Simulation summary

the CaNiSb2 (100) surface (P4/nmm) (8.6 Å film) was studied in mBEEF, where its theoretical Eg equals 0.00 eV.
Within HSE06, the Zr3GaO (100) surface (Cmcm) (6.9 Å film) is found to have a theoretical Eg of 0.00 eV.
Within HSE06, the Lu2Au2In (100) surface (P4/mbm) (11.6 Å film) is found to have a theoretical Eg of 0.00 eV.
the Ca5PdAg4 (101) surface (P4/mmm) (3.5 Å film) was studied in HISS, where its theoretical Eg equals 0.00 eV.
Within LDA, the (11-20) surface of Ti3VAl2N2 (P3m1) (5.9 Å film) is found to have a theoretical Eg of 0.00 eV.
The (001) facet of westerveldite (FeAs) (8.9 Å film) was studied in PBEsol (remark: not the ground state; doubtful), where its theoretical Eg equals 0.00 eV. Measurements on bulk FeAs (Pnma) find a band gap of 0 eV (metallic, no gap).
Within HSE06, PdNi2Sn4 (C2/m) is found to have a theoretical Eg of 0.00 eV.
Within vdW-DF3-opt1, the Ti2Pd3 (110) surface (Cmcm) (17.8 Å film) is found to have a theoretical Eg of 0.00 eV.
BaAl2Se4 (Cccm) was studied in DSH, where its theoretical Eg equals 4.71 eV.
Within BEEF-vdW, a 2D sheet of Fe2NiTe2 (Ibam) (1 layer) is found to have a theoretical Eg of 0.00 eV.
A thin (001)-oriented layer of La3Ga2Ge4 (about 8 Å thick (on the ordered crystal's own axes), with Zn for the outermost Ga) was studied in HISS+SOC, where its theoretical Eg equals 0.00 eV.
the LaNiGa (11-20) surface (P63/mmc) (6.4 Å film) was studied in HSE06, where its theoretical Eg equals 0.00 eV.
the ScPd2Cu (100) surface (I4/mmm) (4.0 Å film) was studied in HSE06, where its theoretical Eg equals 0.00 eV.
BaSrNiF6 (P3m1) was studied in DD-PBE0, where its theoretical Eg equals 9.62 eV.
Zn2PbSnTe4 (P2/m) was studied in HSE06, where its theoretical Eg equals 0.00 eV.
Within HSE06, the Sc4PdZnGa2 (11-20) surface (R-3m) (11.7 Å film) is found to have a theoretical Eg of 0.00 eV.
Within HSE06, PtPd3 (P-6m2) is found to have a theoretical Eg of 0.00 eV.
the Sc2Pd2Ag (100) surface (P4/mbm) (11.0 Å film) was studied in HISS, where its theoretical Eg equals 0.00 eV.
Within HISS, Sc3PdGa2 (P4/mmm) is found to have a theoretical Eg of 0.00 eV.
the Y3Cu2Zn4 (110) surface (C2/m) (7.9 Å film) was studied in HSE03, where its theoretical Eg equals 0.00 eV.
the Co3Al4 (11-20) surface (R3m) (5.4 Å film) was studied in HISS, where its theoretical Eg equals 0.00 eV.
Within r2SCAN+rVV10, the CsAuSe3 (100) surface (C2/c) (9.1 Å film) is found to have a theoretical Eg of 1.35 eV.
CoI3 (R-3) was studied in HSE12s, where its theoretical Eg equals 1.79 eV.
Hf4TeS3H4Br4 (R3m) was studied in HSE06+D3, where its theoretical Eg equals 2.70 eV.
The (010) surface of Sr3Au4Al2 (C2/m) (6.9 Å film) was studied in HISS, where its theoretical Eg equals 0.00 eV.
Within vdW-DF3-opt2, the PtCu2 (001) surface (I41/amd) (22.3 Å film) is found to have a theoretical Eg of 0.00 eV.
Within LDA, MgPb4S2Se3 (R3m) is found to have a theoretical Eg of 0.19 eV.
Zn5S3Se2 (C2) was studied in HSE06, where its theoretical Eg equals 3.02 eV.
LiFeSn2O6 (R3) was studied in r2SCAN (remark: doubtful: two programs disagree under PBEsol), where its theoretical Eg equals 1.76 eV.
ZrSeH2 (R3m) was studied in GW (G₀W₀@PBEsol), where its theoretical Eg equals 1.01 eV.
Within rev-vdW-DF2, Pb5SnSe6 (Amm2) is found to have a theoretical Eg of 0.66 eV.
A sheet of BeTlSbCl6 (P3) (2 layers) was studied in r2SCAN+rVV10, where its theoretical Eg equals 2.90 eV.